TaW$_3$S$_4$Se$_4$ (space group No. 44), biaxially strained by -2.4% in the (010) plane by HSE06+D3(BJ) => cell volume per atom 18 Å³ per atom
ordered Cd$_{0.8}$Hg$_{0.2}$O (space group No. 12) by GGA-PBEsol => cell volume per atom 13 Å³ per atom
beta-TaNO (space group No. 14), 5 GPa by r2SCAN+SOC => cell volume per atom 10 Å³ per atom [expt.: TaNO (P21/c) at ambient pressure: volume = 10.76 Å³/atom (diffraction)]
Hg$_3$Cu$_7$ (space group No. 12), ε_[001] = +3%, uniaxial by r²SCAN => cell volume per atom 14 Å³ per atom
Cd$_4$S$_2$SeTe (space group No. 121) by r²SCAN => cell volume per atom 29 Å³ per atom
Ag$_8$Pb (space group No. 139) by GFN1-xTB (tight binding) => cell volume per atom 19 Å³ per atom
Ruddlesden-Popper Ba2ZrO4 (space group I4/mmm), +1% uniaxial strain along [001] by OFR2 => cell volume per atom 17 Å³ per atom [expt.: unstrained Ba2ZrO4 (I4/mmm): volume = 17.16 Å³/atom (diffraction)]
TiFe$_2$Al (space group No. 123) by r²SCAN => cell volume per atom 12 Å³ per atom
Sr$_2$Ni$_2$As$_2$N (space group No. 12), ε_[001] = +2%, uniaxial by SevenNet-l3i5 (machine-learned potential) => cell volume per atom 20 Å³ per atom
Zr$_4$HfTaMo$_2$C$_8$ (space group No. 12) by r²SCAN => cell volume per atom 12 Å³ per atom
NbV2CrN4 (space group Cmmm) by GGA-PBEsol => cell volume per atom 9 Å³ per atom
BaCu$_2$TiS$_4$ (space group No. 23), 1.5 GPa by MACE-MPA-0 (machine-learned potential) => cell volume per atom 22 Å³ per atom
Cd$_5$BeS$_3$Te$_3$ (space group No. 8), biaxially strained by -2.4% in the (001) plane by GGA-PBEsol => cell volume per atom 26 Å³ per atom
Hf$_5$Si$_3$ (space group No. 193) by GGA-PBEsol => cell volume per atom 18 Å³ per atom
Mn$_2$S$_3$ (space group No. 167), biaxially strained by -1.5% in the (0001) plane by GGA-PBEsol => cell volume per atom 14 Å³ per atom
NaMnPO$_5$ (space group No. 2) by GGA-PBEsol => cell volume per atom 10 Å³ per atom